* AlN4Sc3 in C2/m, (0 1 0) surface plane, 6.2-Å-thick slab: r2SCAN (remark: doubtful: the cells may differ in a second way, such as a distortion that only some of them made, so their differences needn't come from the stated change) mean distance to the nearest neighbour 1.980 Å
* TiMoS4 in P-6m2: GFN1-xTB (tight binding) (remark: doubtful: it relaxed to a cell whose proportions differ from the given one's by over 8%) density of states within about 0.4 eV of the Fermi level 0.376 states/eV per atom
* Ge2N2O in Cmc2_1, (0 1 0) surface plane, 11.6-Å-thick slab: PBE (remark: doubtful: it includes the strain energy of another functional's geometry) surface energy 1.44 J/m2
* C4Hf2NbTa in P2/m, B_C center (next to 3 Hf, 1 Nb and 2 Ta), x_B = 25%: PBE density of states within about 0.4 eV of the Fermi level 0.262 states/eV per atom
* Hf2Ti3N5 in I4/mmm, O substituting for N (next to 1 Hf and 5 Ti), 20% O: LAK density of states within about 0.4 eV of the Fermi level 0.412 states/eV per atom
* HfSe4Ta in P2/m, 2D sheet, 2-layer: rev-vdW-DF2 density of states within about 0.2 eV of the Fermi level 0.374 states/eV per atom
* germanium monosulfide (GeS), 2D sheet: HSE06 ionization potential 5.60 eV
* As2In3P in P3m1, (11-20) surface plane, 8.5-Å-thick slab: optB88-vdW computed smallest direct gap 0.905 eV [lab value: bulk As2In3P (alloy, F-43m): band gap = 0.7 eV (0 K, transmission edge and photoluminescence)]
* manganese antimonide (MnSb), thin (10-10)-oriented layer, around 10 angstroms thick, outermost antimony swapped out for bismuth: r2SCAN work function 4.40 eV
* InNaS2 in R-3m, (11-20) surface plane, 7.6-Å-thick slab: MACE-MPA-0 (machine-learned potential) surface energy 0.39 J/m2
* AlGa4Sb5 in R3m, (11-20) surface plane, 4.4-Å-thick slab: PBE ionization potential 4.88 eV
* Pb2SSe in R-3m, (11-20) surface plane, 8.6-Å-thick slab: optB88-vdW (remark: doubtful: it includes the strain energy of another functional's geometry) surface energy 0.42 J/m2